With r²SCAN+rVV10, we obtain for Cr2OSI2 [Pmm2] (under an applied pressure of 1 GPa) a first-shell Cr bond distance (max.) of 2.319 Å and a dilatation ΔV/V of -3.044 %. Calculations on a sheet of Ga2Te2ClI (+3% biaxial strain in its plane) with PW91 (remark: doubtful) yield an electron affinity χ of 4.39 eV. With r²SCAN, we obtain for Ta2AsP [Imm2] ((001) in-plane biaxial strain of -3%) a unit-cell parameter a of 3.264 Å, a unit-cell edge length b of 3.300 Å, a unit-cell parameter c of 11.94 Å, a mass density of 12.09 g/cc, an avg. NN distance rNN of 2.523 Å and a shortest P–neighbor distance in the first coordination shell of 2.509 Å. With PBE, we obtain for Cd5S3Se2 [Cm] ((001) in-plane biaxial strain of +1.5%) a unit-cell parameter a of 14.37 Å, a unit-cell edge length b of 4.330 Å, a unit-cell parameter c of 10.42 Å, a mass density of 4.884 g/cc, an avg. NN distance rNN of 2.598 Å and a shortest Cd–neighbor distance in the first coordination shell of 2.577 Å. Calculations on FeCo2Pt [Pmm2] (+2.4% [010] uniaxial strain) with LDA yield a near-Fermi-level density of states (DOS, window half-width ≈ 0.2 eV) of 1.003 states/eV per atom, a spin polarization near EF of -49.12 % and a max. atomic spin moment ms of 2.635 μ_B. Calculations on a nanosheet of magnesium iodide (MgI2) (-1.6% in-plane uniaxial strain perpendicular to the shortest lattice vector) with MACE-MPA-0 (machine-learned potential) yield an E(ε) − E(0) of 1.190 meV atom⁻¹ and an in-plane uniaxial stress (+ tensile, − compressive) of -0.470 N/m. In experiments on ZrO2 (P42/nmc), the highest zone-centre phonon is 648 cm⁻¹ (tetragonal, powder, Raman spectroscopy). Calculations on t-zirconia with rigid-ion Morse (force field) (remark: doubtful: this method may have relaxed the cell to another structure than the given one; without LO-TO splitting) yield a maximum zone-center phonon frequency (no LO-TO splitting) of 914 cm^-1. With PBEsol, we obtain for Sc4HfZrO10 [Amm2] ((001) in-plane biaxial strain of -1%) a V/N of 13.2 Å³/atom. With r²SCAN, we obtain for Al4PAs3 [I-42m] a V/N of 22.2 Å³/atom. As measured, unstrained AlSb (zincblende, F-43m) has a static permittivity of 11. With PBEsol, we obtain for wurtzite aluminum antimonide ((0001) in-plane biaxial strain of -3%) a total (electronic + ionic) dielectric constant of 12.7. With PBE, we obtain for titanium orthosilicate (TiSiO4) [P2] ((010) in-plane biaxial strain of +1%) an E(ε) − E(0) of 0.457 meV atom⁻¹ and an average in-plane stress (σxx + σyy)/2 (tensile > 0) of 0.802 GPa. With PBE, we obtain for lithium niobate-type TiFeO3 ((0001) in-plane biaxial strain of -1%) a lattice strain perpendicular to the (0001) planes of 1.074 %. With rev-vdW-DF2, we obtain for ScB2N3 [Fmm2] a formation energy from the elements of -1.16 eV per atom. With PBEsol, we obtain for Ge4SSe3 [P4/mmm] a formation energy from the elements of -0.25 eV per atom. With PBEsol, we obtain for Nb4Ni3P8 [P-4m2] a near-Fermi-level density of states (DOS, window half-width ≈ 0.4 eV) of 0.416 states/eV per atom. Calculations on BaSr2Ti3O9 [P-3m1] with MACE-MPA-0+D3(BJ) (machine-learned potential) yield a bulk modulus B of 180 GPa. When NiSi2 (Fm-3m) is measured, the volume is 13.17 Å³/atom (diffraction). With PBEsol, we obtain for NiSi2 [Fm-3m] a V/N of 13.1 Å³/atom. Calculations on a nanosheet of GaSbSe2Te with HSE06 yield a computed electronic band gap of 0.48 eV. With PET-OMat-S (machine-learned potential), we obtain for KMnO2 [I-42d] (remark: without LO-TO splitting) a maximum zone-center phonon frequency (no LO-TO splitting) of 497 cm^-1. With PBE+U+D3(BJ), we obtain for Mg5ZnSe6 [P4/mmm] a bulk modulus B of 69 GPa. With PBEsol, we obtain for SrFePt [Imma] a V/N of 18.6 Å³/atom. With PBEsol, we obtain for CdZnSeTe [P3m1] ((0001) in-plane biaxial strain of -1%) a V/N of 27.7 Å³/atom. In experiments on Ti (P63/mmc), the volume is 17.66 Å³/atom (diffraction). With PBEsol, we obtain for hexagonal close-packed titanium a V/N of 16.7 Å³/atom. With MACE-MPA-0 (machine-learned potential), we obtain for Rb2PtH6 [Fm-3m] (using the Cs2PtH6 cell parameters) a polycrystalline P-wave velocity of 2.157 km s⁻¹, a shear sound speed (polycrystalline) of 1.233 km s⁻¹ and a θD from elastic constants of 150.2 K. With HSE06, we obtain for zinc blende tin carbide a computed minimum direct band gap of 1.429 eV. Calculations on BaSrHf2O6 [Fm-3m] with PBEsol yield a computed minimum direct band gap of 3.621 eV. Calculations on Fe5ZnO8 [F-43m] (-1.2% uniaxial strain along [110]) with PBE yield a max. atomic spin moment ms of 3.816 μ_B, an E(ε) − E(0) of 0.855 meV atom⁻¹ and a uniaxial stress (+ tensile, − compressive) of -1.973 GPa. Calculations on LaRuFe2O6 [R3] with SevenNet-l3i5 (machine-learned potential) yield a bulk modulus B of 136 GPa. Calculations on Sn4S5Se3 [P3m1] with PBE+D3(BJ) yield a formation energy from the elements of -0.21 eV per atom. Calculations on a nanosheet of chromium(II) iodide (CrI2) with PBE yield an ionization potential (IP) of 4.77 eV. When HgSe (F-43m) is measured, the shear modulus is 14.8 GPa (isotropic average of measured elastic constants). With PBE+D3(BJ), we obtain for wurtzite mercury selenide (remark: doubtful) a polycrystalline shear modulus in the Voigt-Reuss-Hill approximation of 11.17 GPa, a VRH Young's modulus of 31.09 GPa, a C11 of 63.22 GPa, a C12 of 44.59 GPa, a C13 of 34.64 GPa and a C33 of 76.98 GPa. Calculations on Cu6FeGeS8 [F-43m] (under an applied pressure of 20 GPa) with PET-OMat-S (machine-learned potential) yield a V/N of 15.1 Å³/atom.